* Ga4InSb5 in R3m, biaxial ε_∥ = +2.4%, (0001) plane: SG4 volume 31 Å³/atom
* Ge2PtSe3S3 in Cm: rVV10 volume 22 Å³/atom
* magnesium silicon phosphide (MgSiP2) in Cm: PET-OMAD-S+D3(BJ) (machine-learned potential) volume 20 Å³/atom [lab value: MgSiP2 (I-42d): volume 20.65 Å³/atom (diffraction)]
* Rb2PdSe2 in Immm: SevenNet-l3i5 (machine-learned potential) volume 31 Å³/atom